Calculated properties

formula; symmetry; system; experiment; method; remark; result
La2Ir3CuTl4; P-4m2; -; -; PET-OMat-S (machine-learned potential); -; ΔHf -0.07 eV atom⁻¹
NaIn2LaP2; P-3m1; constrained to the NaLi2LaP2 lattice; -; DFT (PBEsol); -; electronic density of states near the Fermi level (within about 0.2 eV) 0.422 states/eV per atom
Ca2RuCoSn4; Amm2; under biaxial strain of +0.5% in the (001) plane; -; HISS+SOC; -; electronic density of states near the Fermi level (within about 0.2 eV) 0.440 states/eV per atom
TaCo3; R-3m; -; "a = 5.186, c = 18.87 Å (diffraction); TaCo3 (α, Cu3Au type, Pm-3m): density = 12.25 g/cm³ (X-ray density, metastable phase, X-ray diffraction)"; DFT (r2SCAN); -; "unit cell dimension a 5.110 Å; unit-cell edge length c 18.59 Å; density 12.72 g cm⁻³; average nearest-neighbor distance ⟨dNN⟩ 2.467 Å"
TaNb5N6; R3; -; -; PET-OMat-S (machine-learned potential); -; lowest zone-center optical phonon frequency (negative if imaginary) -57.01 cm⁻¹
bixbyite-type ferric oxide; -; -; Fe2O3 (R-3c): volume = 10.09 Å³/atom (diffraction); DFT (r2SCAN); doubtful; cell volume per atom 10.6 A^3/atom
CaAuAs; P-6m2; +1.2% axial strain in the [1-100] direction; -; DFT (PBEsol); -; "electronic density of states near the Fermi level (within about 0.2 eV) 0.295 states/eV per atom; mean Fermi velocity ⟨vF⟩ 4.520 10⁵ m/s; strain energy 0.883 meV/atom; applied uniaxial stress (σ > 0 for tension) 1.064 GPa"
VPt2Ge; I4/mmm; -; -; OFR2; "not the ground state; doubtful: it includes the strain energy of another functional's geometry"; ΔHf -0.36 eV atom⁻¹
ScAgLi2; Fm-3m; -; -; SevenNet-l3i5 (machine-learned potential); -; "Hill shear modulus 7.66 GPa; VRH-averaged elastic modulus E 21.74 GPa; elastic modulus C11 45.30 GPa; elastic modulus C12 44.67 GPa; elastic modulus C44 24.04 GPa; Poisson's ratio νH in the Hill approximation 0.419"
Ir2CoPt; P4mm; up-up-down-down spin configuration; -; WC; -; magnetic moment 0.00 μ_B/atom
TiRhPtZn; I-4m2; -; -; HSEsol; -; electronic density of states near the Fermi level (within about 0.4 eV) 0.411 states/eV per atom
Rb2AgNbO4; I-42m; -; -; SevenNet-0+D3(BJ) (machine-learned potential); -; ΔHf -1.77 eV atom⁻¹
Cd5S3SeTe; R3m; at 8 GPa; -; DFT (r2SCAN); -; "unit cell dimension a 3.852 Å; unit-cell edge length c 47.74 Å; density 7.024 g cm⁻³; average nearest-neighbor distance ⟨dNN⟩ 2.707 Å; shortest bond length from Cd to its first coordination sphere 2.665 Å; largest Cd–ligand distance in the first coordination shell 2.908 Å"
RbPbIBr2; Cmc21; -; -; PET-OMat-S (machine-learned potential); -; ΔHf -1.33 eV atom⁻¹
Be2ZnCd5S8; C2; -; -; DFT (PBEsol); -; cell volume per atom 20.9 A^3/atom
ordered PdSe0.5S1.5; P21; under biaxial strain of -2.4% in the (001) plane; -; optB86b-vdW; -; calculated Eg 0.33 eV